First-principles data

Formula	Symmetry	System	measured	Theory	Remark	Result
BaMnP	P4/nmm	-	-	PBEsol+SOC	-	computed band gap 0.00 eV
TiTa₂Nb₃	P4/mmm	+3% uniaxial strain along [110]	-	HISS	doubtful: it relaxed to a cell whose proportions differ from the given one's by over 8%	lowest optical phonon at the zone centre (negative if imaginary) 55.27 cm⁻¹
ordered Cs₀.₅Li₀.₅I	P4/nmm	+3% uniaxial strain along [001]	-	GAM	-	mean electronic relative permittivity 2.984; long-wavelength refractive index (mean over directions) 1.727; birefringence (extraordinary less ordinary index) -0.040
BaBiSbO₆	P312	on the lattice of BaBiAsO6	-	DFT (PBEsol)	-	lowest optical phonon at the zone centre (negative if imaginary) 100.3 cm⁻¹; mean electronic relative permittivity 3.896; long-wavelength refractive index (mean over directions) 1.974; birefringence (extraordinary less ordinary index) -0.191
CsRbHOCl	P1	+0.75% biaxial strain in the (001) plane	-	HISS	doubtful: the cell may not be fully relaxed; without LO-TO splitting	highest zone-center phonon 3954 cm-1
Hg₃GeO₄	P1	-	-	SevenNet-l3i5+D3(BJ) (machine-learned potential)	-	shear modulus (Hill average) 13.66 GPa; Young's modulus (Hill average) 36.55 GPa; Poisson's ratio (Hill average) 0.338; longitudinal speed of sound in a polycrystal 2.538 km/s; transverse speed of sound in a polycrystal 1.257 km/s; elastic Debye temperature 161.1 K
Hg₄SSe₂Te	P-4m2	-	-	PET-OMat-S (machine-learned potential)	-	shear modulus (Hill average) 13.68 GPa; Young's modulus (Hill average) 36.81 GPa; elastic constant C11 64.24 GPa; elastic constant C12 21.06 GPa; elastic constant C13 34.91 GPa; elastic constant C33 47.33 GPa
beta-W	-	-0.5% uniaxial strain along [110]	-	MACE-MPA-0 (machine-learned potential)	-	energy relative to the unstrained cell 0.221 meV/atom; uniaxial stress, positive in tension -0.878 GPa
LaZnSi	P6₃/mmc	-	-	MS-PBEl	-	density of states within about 0.2 eV of the Fermi level 0.676 states/eV per atom
Ca₂AuO₂Br	R-3m	-	-	BLYP	-	lowest optical phonon at the zone centre (negative if imaginary) 63.24 cm⁻¹
Mg₂Cd₃S₄Se	R3m	+0.75% biaxial strain in the (10-10) plane	-	DFT (PBEsol)	-	energy relative to the unstrained cell 0.665 meV/atom; mean in-plane stress, positive in tension 0.580 GPa
SnSi7	Pm	-	-	MS-B86bl	-	volume 21.9 Å³/atom
RbCs2As	Fm-3m	-	-	DFT (PBEsol)	-	volume 39.9 Å³/atom
Ir₂Ni	P-3m1	-	-	vdW-DF2	-	volume 14.7 Å³/atom
cubic CsCdCl₃	Pm-3m	-	CsCdCl3 (P63/mmc): optical gap 4.75 eV (optical absorption)	DFT (LDA)	-	computed smallest direct gap 2.301 eV
CsBiTe₂	R3m	-	-	DFT (PBEsol)	doubtful	static dielectric constant 27.1
SrIn₂Se₄	I422	-	-	optB88-vdW	-	formation energy -0.98 eV/atom
Bi2GeS	I-42d	-	-	hybrid DFT (HSE06)	-	formation energy 0.29 eV/atom
CsRbK₂Au₂Bi₂	Pm	-	-	DFT (r2SCAN)	-	density 5.866 g/cm³; mean distance to the nearest neighbour 3.153 Å; lattice constant a 6.601 Å; lattice constant b 7.088 Å; lattice constant c 7.132 Å; β of the conventional cell 109.9 °
ZrPtAg2	Cmcm	-	-	SOGGA	-	density of states within about 0.2 eV of the Fermi level 0.556 states/eV per atom
ordered In₀.₅Al₀.₅Sb	R3m	-1.5% biaxial strain in the (0001) plane	-	PBEsol+D3	-	computed band gap 0.37 eV
TaNb₂AsBi₂	Imm2	-	-	PET-OMAD-S (machine-learned potential)	without LO-TO splitting	highest zone-center phonon 241 cm-1
V₂IrC	R-3m	-	-	DFT (PBEsol)	-	density of states within about 0.2 eV of the Fermi level 0.709 states/eV per atom; mean Fermi velocity 3.605 10⁵ m/s; shear modulus (Hill average) 147.1 GPa; Young's modulus (Hill average) 378.5 GPa; elastic constant C11 535.9 GPa; elastic constant C12 160.4 GPa
TiHfCN	Pmm2	-	-	AM05	-	density of states within about 0.2 eV of the Fermi level 0.663 states/eV per atom; mean Fermi velocity 2.665 10⁵ m/s
SnSi	F-43m	-	-	DFT (PBEsol)	-	mean lattice thermal conductivity at 300 K 66.91 W/(m K); mean lattice thermal conductivity at 300 K with a single isotope of each element 80.71 W/(m K)
LuGaCO	R-3m	-	-	SevenNet-l3i5+D3(BJ) (machine-learned potential)	-	volume 12.8 Å³/atom
Sc4InGeC2	P-6m2	-	-	DFT (PBEsol)	-	elastic constant C33 196.5 GPa; elastic constant C44 54.06 GPa; Poisson's ratio (Hill average) 0.234; longitudinal speed of sound in a polycrystal 6.212 km/s; transverse speed of sound in a polycrystal 3.660 km/s; elastic Debye temperature 468.4 K
KAg₃ZrSe₄	P-43m	+1.6% uniaxial strain along [110], other dimensions held	-	hybrid DFT (HSE06)	-	mean distance to the nearest neighbour 2.671 Å; shortest distance from Se to its first shell of neighbours 2.530 Å; longest distance from Se to its first shell of neighbours 3.155 Å
LaCd₃Al₂	P6/mmm	-	-	rev-vdW-DF2	without LO-TO splitting	highest zone-center phonon 277 cm-1
Ca₂Mg₂AsSe₂Cl	Imm2	-	-	DFT (r2SCAN)	-	lowest optical phonon at the zone centre (negative if imaginary) -39.42 cm⁻¹; mean electronic relative permittivity 5.649; long-wavelength refractive index (mean over directions) 2.377
Al₃BN₄	P-43m	-	-	DFT (r2SCAN)	without LO-TO splitting	highest zone-center phonon 786 cm-1
HfSn₂O₆	P-31m	+2.4% uniaxial strain along [0001], other dimensions held	-	N12	-	lowest optical phonon at the zone centre (negative if imaginary) 108.1 cm⁻¹; mean electronic relative permittivity 4.407; long-wavelength refractive index (mean over directions) 2.099; birefringence (extraordinary less ordinary index) -0.047